compound	symmetry	system	theory	remark	result	measured
ZrAuAl	P63mc	-	HSE	-	volume 18.6 Å3/atom	-
Lu2PbBr2	R-3m	-	HISS	-	computed bandgap energy 0.41 eV	-
hexagonal ZrTi₃C₄	No. 187	keeping the Hf₃ZrC₄ lattice	PBEsol+DMFT	-	long-time d-shell moment in the paramagnet (maximum over sites) 0.059 μB; largest instantaneous d-shell moment m_inst 1.511 μB; quasiparticle mass renormalization 1.073	-
cubic strontium chloride	-	-	GGA-PBEsol	-	a-axis length 6.906 angstrom; theoretical density 3.196 g/cm³; mean distance to the closest neighbouring atom 2.990 angstrom; avg. distance from Sr to its 8 NNs 2.990 angstrom	a = 6.99 Å (CaF2 type), density = 3.05 g/cm³ (given as specific gravity)
orthorhombic TiHfGe₄	No. 38	+2.4% biaxial strain parallel to (001), zero out-of-plane strain	HSE	-	computed bandgap energy 0.00 eV	-
Rb2KTlI4	P2/m	-	r²SCAN	-	computed bandgap energy 3.91 eV	-
rhombohedral copper aluminum telluride	No. 160	under uniaxial strain of +4.5% in the [11̄00] direction	r2SCAN-L	-	volume 28.1 Å3/atom	-
monoclinic strontium titanium oxide	No. 11	under uniaxial strain of -1.5% in the [001] direction	HLE16	-	computed minimum vertical band gap 3.895 eV	unstrained SrTiO3 (cubic perovskite, Pm-3m): smallest direct gap = 3.75 eV (Γ-Γ)
tetragonal Zn₂AuLaGe	No. 107	-	GGA-PBEsol	-	formation energy per atom -0.60 eV atom⁻¹	-
tetragonal NOIF₄	No. 108	3 GPa	DD-r2SCANH	-	computed minimum vertical band gap 3.334 eV	-
tetragonal CdZnZrSc	No. 139	keeping the YZrZnCd lattice	PET-MAD-S 1.6 (machine-learned potential)	without LO-TO splitting	highest optical phonon frequency at Γ 202 cm⁻¹	-
tetragonal SrBa₂NSb	No. 123	-	PET-MAD-S 1.6+D3(BJ) (machine-learned potential)	-	incompressibility 46 GPa	-
cubic ZnCuTiMg	No. 216	-	GGA-PBEsol	-	formation energy per atom -0.11 eV atom⁻¹	-
Sc2O2S	P-3m1	+3% biaxial strain in the (0001) plane	r²SCAN	-	volume 14.1 Å3/atom	unstrained Sc2O2S (P63/mmc): volume = 13.43 Å³/atom (diffraction)
tetragonal Al₃Ni₄Ta₂Ge₃	No. 139	-	AM05	-	formation energy per atom -0.34 eV atom⁻¹	-
trigonal CuLa₂	No. 164	-	HSE	-	formation energy per atom 0.06 eV atom⁻¹	-
tetragonal ZnSr₂Te₂F₂	No. 115	-	GW (G₀W₀@r2SCAN)	-	computed bandgap energy 3.26 eV	-
rhombohedral strontium carbonate	No. 160	under uniaxial strain of -1% in the [11̄00] direction	r²SCAN	-	a-axis length 5.097 angstrom; c lattice constant 8.458 angstrom; theoretical density 3.841 g/cm³; mean distance to the closest neighbouring atom 1.537 angstrom; distance from strontium to the closest atom in its first coordination shell 2.545 angstrom; longest Sr bond length in the first coordination shell 2.727 angstrom	unstrained SrCO3 (strontianite, Pnma): density = 3.78 g/cm³ (given as specific gravity)
Mn7Pd	Im-3m	-	DFT-LDA	-	magnetic moment 3.17 Bohr magnetons per atom	-
cubic iron monoaluminide	No. 221	-	GGA-PBEsol	-	volume 11.5 Å3/atom	volume = 12.32 Å³/atom (diffraction)
Sr2ScBiO6	I4/m	-	GGA-PBEsol	-	effective mass of electrons 0.53 m0	-
tetragonal AlAgMg₄	No. 97	-	r²SCAN	-	theoretical density 3.116 g/cm³; mean distance to the closest neighbouring atom 2.815 angstrom; average of the 10 shortest interatomic distances from the Ag site 2.840 angstrom	-
monoclinic Al₄N₃P	No. 8	-	GGA-PBEsol	-	formation energy per atom -1.04 eV atom⁻¹	-
MgSnF6	P312	-	r2SCAN+D3(BJ)	-	volume 12.3 Å3/atom	-
spinel CuGa2O4	Fd-3m	-	r²SCAN	doubtful: the cell's symmetry or starting geometry may have kept it from a lower structure	volume 10.3 Å3/atom	-
monoclinic tungstic oxide	No. 14	under uniaxial strain of +1% in the [010] direction	PET-MAD-S 1.6 (machine-learned potential)	-	volume 13.6 Å3/atom	unstrained WO3 (P21/c): volume = 13.24 Å³/atom (diffraction)
Mg2RuH6	Fm-3m	-	r2SCAN+D3(BJ)	without LO-TO splitting	highest optical phonon frequency at Γ 2067 cm⁻¹	-
tetragonal CuTiHf	No. 123	-	r2SCAN+rVV10	-	formation energy per atom -0.12 eV atom⁻¹	-
MoOBr2I2	C2/m	+0.75% biaxial strain in the (001) plane	r2SCAN+rVV10	-	density of electronic states g(E) within roughly 0.2 eV on either side of the Fermi level 0.249 states/eV per atom; energy relative to the unstrained structure 1.238 meV atom⁻¹; half-trace of the in-plane stress tensor (compression negative) 0.996 GPa	-
ZrO2	P42/nmc	+2% biaxial strain in the (100) plane	GW (G₀W₀@PBEsol)	-	computed bandgap energy 5.67 eV	unstrained ZrO2 (tetragonal, P42/nmc): band gap = 5.78 eV (direct)
tetragonal AlInCdTe₄	No. 82	-	GGA-PBEsol	-	incompressibility 27 GPa	-
trigonal Al₃CuRu₂	No. 156	-	GGA-PBEsol	without LO-TO splitting	highest optical phonon frequency at Γ 368 cm⁻¹	-